Computed values

## MnP-type PtSi, +4.5% shear strain between [001] and [100]
DFT (PBEsol) results
calculated band-gap energy: 0.00 eV
measured: unstrained PtSi (B31, Pnma): band gap 0 eV (a metal, no gap)

## ordered Ge₀.₅Si₀.₅O₂ in C2, C2 order with 12% unlike pairs
hybrid DFT (HSE06) results
remark: doubtful: the cells may differ in a second way, such as a distortion that only some of them made, so their differences needn't come from the stated change
calculated band-gap energy: 5.37 eV

## Fe₃Mn in Pm3̄m
BLYP results
remark: doubtful: it includes the strain energy of another functional's geometry
formation enthalpy: 0.25 eV/atom

## TiVMoN₃ in P3m1, at 4 GPa
DFT (PBEsol) results
cell parameter a: 2.908 Å
lattice parameter c: 7.444 Å
ρ: 7.211 g cm⁻³
mean nearest-neighbour (NN) spacing: 2.063 Å
shortest V–X distance (X in the first shell): 2.008 Å
longest center-to-vertex distance in the V coordination polyhedron: 2.082 Å

## FeTaO₄ in P2/c
DFT (PBEsol) results
volume: 10.9 Å3/atom

## Cs₄InVP₄ in I222, +2.25% shear strain between [010] and [100]
DFT (PBEsol) results
calculated band-gap energy: 0.16 eV

## C15 ZrFe₂, -2.25% uniaxial strain along [110]
DFT (PBEsol) results
ρ: 8.155 g cm⁻³
mean nearest-neighbour (NN) spacing: 2.560 Å
shortest Zr–X distance (X in the first shell): 2.831 Å
longest center-to-vertex distance in the Zr coordination polyhedron: 3.012 Å
⟨ε_⊥⟩: 0.685 %
measured: unstrained ZrFe2 (Fd-3m): density 7.69 g/cm³

## ε-Ti₂N, +1.5% uniaxial strain along [100]
DFT (LDA) results
volume: 11.9 Å3/atom
measured: unstrained Ti2N (P42/mnm): volume 12.37 Å³/atom (diffraction)